Calculated properties

Compound & Symmetry & Case & Functional & Remark & Result & experiment \\
\hline
Ba4 Br2 Pd1 Pt1 & P2/m, monoclinic & neutral vacancy on the platinum sublattice (V_Pt), 32-atom cell & r2SCAN meta-GGA & - & density of states within about 0.4 eV of the Fermi level 0.558 states/eV per atom & - \\
SnSe3 & P21/m & (100) surface, 5.6 Å film & r2SCAN meta-GGA & - & ionization potential 5.05 eV & - \\
UCuO4 & P21/c & (010) surface, 9.9 Å film & DFT (PBEsol) & - & surface energy 0.91 J/m² & - \\
Co3 Ge1 Mn2 & P-3m1, trigonal & - & DFT-LDA & - & density of states within about 0.4 eV of the Fermi level 0.644 states/eV per atom; spin polarisation near the Fermi level 45.93 %; largest spin moment on one atom 2.822 μB & - \\
spinel MnO2 & - & - & DFT (PBEsol) & not the ground state & largest spin moment on one atom 2.600 μB & MnO2 (rutile, P42/mnm): ordered moment = 2.34 μB (for Mn, neutron scattering) \\
B2 Ta1 & I4_1/amd, tetragonal & (100) surface, 9.5 Å film & rVV10 & - & density of states within about 0.2 eV of the Fermi level 0.246 states/eV per atom & - \\
F4 H2 K3 Sc1 & C2/m, monoclinic & - & HSE06 hybrid DFT & - & volume 18.1 Å³ per atom & - \\
IrPt2Sn4 & R-3m & (10-11) surface, 10.9 Å film & rev-vdW-DF2 & - & work function 4.40 eV & - \\